Computed values

[DFT (PBEsol)] FeCo3Ni8 in P-31m, (10-10) surface, 3.7 Å film: work function = 4.6 eV
[vdW-DF2] Y2NiAl4Si2 in I4/mmm (remark: doubtful: it includes the strain energy of another functional's geometry): heat of formation = -0.5 eV per atom
[AM05] BaLaCuSe3 in Pnma, Sr substituting for La, 1 in 8 (remark: doubtful: it includes the strain energy of another functional's geometry): substitution energy = 1.3 eV
[HISS+SOC] (010)-oriented InGa4AlSb6 surface in Cm, no. 8, 19.6 Å slab: ionization potential = 4.9 eV
[DFT-LDA] (0001)-oriented Sr2PtSn6 surface in P-3m1, no. 164, 12.0 Å slab: work function = 4.4 eV
[Stillinger-Weber (force field)] Cd3Hg3SeTe5 in Cm: B_0 = 44 GPa
[DFT (PBEsol)] ordered HgS0.2Se0.2Te0.6 in Cm, no. 8: unit-cell edge length a = 7.741 Å, lattice parameter b = 4.468 Å, c lattice constant = 18.45 Å
[AM05] ordered SrTa0.5Nb0.5O3 in P4/mmm, no. 123, neutral Nb-on-Ta antisite, calculated in a cell of 40 atoms: density of electronic states g(E) within roughly 0.4 eV on either side of the Fermi level = 0.249 states/eV per atom
[DFT (r2SCAN)] Pt8PdCu2 in P-1, no. 2, neutral Cu vacancy, 33-atom cell, μ_i = μ_i(pure element): E_f = 1.3 eV
[DFT (r2SCAN)] (100)-oriented La2RuZn4 surface in P4/nmm, no. 129, 3.5 Å slab: work function = 3.8 eV
[MACE-MPA-0 (machine-learned potential)] InAl2NAs2 in Cm, no. 8, N-site Si, 1/6 substitution: substitution energy = 2.2 eV
[MEAM (force field)] CrFe3Co8 in Cm (remark: doubtful: the cell and its end members may not have kept one structure): alloy formation enthalpy from the Cmcm parent compounds CrCo2 and FeCo2 = 3.841 meV atom⁻¹
[DFT (PBEsol)] SrZn2AlGe in C2: density of electronic states g(E) within roughly 0.4 eV on either side of the Fermi level = 0.229 states/eV per atom
[v2-sregTM] Ni5SiSe2 in I4/mmm, sheet, 3 layers: work function = 4.7 eV
[DFT-LDA] HfPtSe3Te in C2/m, no. 12, freestanding sheet, 1 monolayer: calculated energy gap = 0.0 eV
[DFT (r2SCAN)] LuPO4 in I41/a, Ba substituting for Lu, 1 in 4: calculated width of the largest electronic gap close to E_F = 5.202 eV, calculated E_LUMO − E_HOMO = 0.273 eV; vs experiment: undoped LuPO4 (I41/amd): optical gap 8.6 eV (host exciton creation energy)
[DFT (r2SCAN)] Pt5Cu6Zn in Immm, no. 71: density of electronic states g(E) within roughly 0.4 eV on either side of the Fermi level = 0.567 states/eV per atom
[DFT (PBEsol)] (110)-oriented CuInS2 surface in Pnma, no. 62, 9.2 Å slab: surface energy γ = 0.4 J m⁻²
[HSE12] Au6Ag5Sn, (010) film, about 9 Å thick ({11-20} on the underlying hexagonal axes), with Cu for the outermost Ag: calculated energy gap = 0.0 eV
[hybrid DFT (HSE06)] Sr2Au2Sb in C2/m, no. 12, neutral interstitial Au, calculated in a cell of 30 atoms: density of electronic states g(E) within roughly 0.4 eV on either side of the Fermi level = 0.315 states/eV per atom
[DFT-LDA] BaIn3Bi in I4mm, no. 107: density of electronic states g(E) within roughly 0.2 eV on either side of the Fermi level = 0.458 states/eV per atom
[DFT (r2SCAN)] Mg2Sc2Ag3Zn in P-4m2, no. 115, neutral Ag-on-Sc antisite, calculated in a cell of 32 atoms: density of electronic states g(E) within roughly 0.4 eV on either side of the Fermi level = 0.511 states/eV per atom
[GAM] PdNiZnIn in F-43m, no. 216: minimum optical phonon frequency ω_min at the Γ point (imaginary modes negative) = 143.3 cm^-1
[DFT (r2SCAN)] Ti5Pd in Cmmm, no. 65, Ti-site vanadium (site 2 of 3), 1/20 substitution: density of electronic states g(E) within roughly 0.4 eV on either side of the Fermi level = 1.292 states/eV per atom
[DFT (PBEsol)] CoAl6Ge2 in P-62m, no. 189 (remark: without LO-TO splitting): maximum zone-center phonon frequency (no LO-TO splitting) = 342 cm^-1
[DFT (PBEsol)] Ti3Pd4 in R-3, no. 148, neutral Ti vacancy, 28-atom supercell, Pd-rich conditions: E_f = 0.3 eV
[DFT-LDA] MgSiO3 post-perovskite, Si-site In, 1/12 substitution (remark: doubtful: the moment doesn't fit the electron count, so bands are partly filled on this k-mesh): total spin moment per cell = 0.525 Bohr magnetons, largest single-site spin moment (m_max) = 0.029 Bohr magnetons
[hybrid DFT (HSE06)] TaAs in P63/mmc, (10-10) surface, 14.4 Å film: calculated energy gap = 0.0 eV
[r²SCAN+D3(BJ)] InSbSe in Cm, sheet, 1 layer: heat of formation = -0.3 eV per atom
[r²SCAN+rVV10] IrNiSn4 in P4/mmm: density of electronic states g(E) within roughly 0.2 eV on either side of the Fermi level = 0.280 states/eV per atom
[DFT-LDA] Ti2VSi3 in Amm2, no. 38 (remark: doubtful: it includes the strain energy of another functional's geometry): heat of formation = -0.6 eV per atom
[SOGGA] Rh2NiGe in Fm-3m, no. 225: calculated energy gap = 0.0 eV